First-principles data

trirutile Cr<sub>2</sub>WO<sub>6</sub> by r2SCAN+U+rVV10 -> volume 10.3 Å³/atom [measured: volume 10.35 Å³/atom (diffraction)]
tetragonal Ru3 Y1 Zr2 [P4/mmm] by r2SCAN meta-GGA -> volume 18.1 Å³/atom
PbBi8Ge7Se20 [P3m1] by r2SCAN+rVV10 -> volume 26.4 Å³/atom
Ni2FeSbO6 [R3] by r2SCAN+U -> volume 10.5 Å³/atom
triclinic Cu1 F1 Nb1 O3 [P-1] by r2SCAN meta-GGA -> volume 11.6 Å³/atom [measured: volume 12.44 Å³/atom (diffraction)]
Hg(OH)F [P212121] by r2SCAN+rVV10 -> volume 12.4 Å³/atom [measured: volume 12.59 Å³/atom (diffraction)]
tetragonal O10 Sn3 Ti2 [P-42<sub>1</sub>m] by r2SCAN meta-GGA -> volume 11.4 Å³/atom
hexagonal Al3 Ti1 Zr2 [P6<sub>3</sub>/mmc] by r2SCAN meta-GGA -> volume 18.4 Å³/atom
SrCdGa3 [I-4m2] by r2SCAN meta-GGA -> volume 22.1 Å³/atom
tetragonal Ga1 Hf4 P1 [P4/mcc] by r2SCAN+rVV10 -> volume 18.4 Å³/atom
monoclinic As1 P1 Si1 Zn1 [Cc] by r2SCAN meta-GGA -> volume 20.1 Å³/atom
tetragonal Al1 Ga1 Mg1 Se4 [I-4] by HSE06 hybrid DFT -> volume 25.7 Å³/atom
monoclinic ordered TaTe<sub>0.5</sub>S<sub>1.5</sub> [P2<sub>1</sub>/m] by r2SCAN meta-GGA -> volume 23.0 Å³/atom
orthorhombic Ba1 Cr1 F5 [P2<sub>1</sub>2<sub>1</sub>2<sub>1</sub>] by r2SCANh -> volume 13.9 Å³/atom
Hf8Nb24C31F [Pm-3m], no spin by r2SCAN meta-GGA -> volume 11.6 Å³/atom
triclinic Ag7 Mg1 Zn4 [P-1] by r2SCAN meta-GGA -> volume 16.2 Å³/atom
orthorhombic Mg5 Sr1 [Pmma] by r2SCAN meta-GGA -> volume 28.1 Å³/atom
orthorhombic Co1 Ga2 Gd1 [Cmmm] by r2SCAN meta-GGA -> volume 18.2 Å³/atom
orthorhombic Au1 Rb3 Sn4 [Pmmn] by r2SCAN+rVV10 -> volume 38.3 Å³/atom
orthorhombic ordered PbZr<sub>0.4</sub>Ti<sub>0.6</sub>O<sub>3</sub> [Pmm2] by r2SCAN meta-GGA -> volume 13.7 Å³/atom
tetragonal Co2 Ge2 Tb1 [I4/mmm] by r2SCAN meta-GGA -> volume 15.8 Å³/atom [measured: volume 16.00 Å³/atom (diffraction)]
rhombohedral Fe7 Rh1 Se16 [R-3] by r2SCAN meta-GGA -> volume 16.2 Å³/atom
In17Mo3SbO36 [P1] by HSE06 hybrid DFT -> volume 12.4 Å³/atom
Ca3Ti2O7 [Cmc21] by HSEsol -> volume 11.6 Å³/atom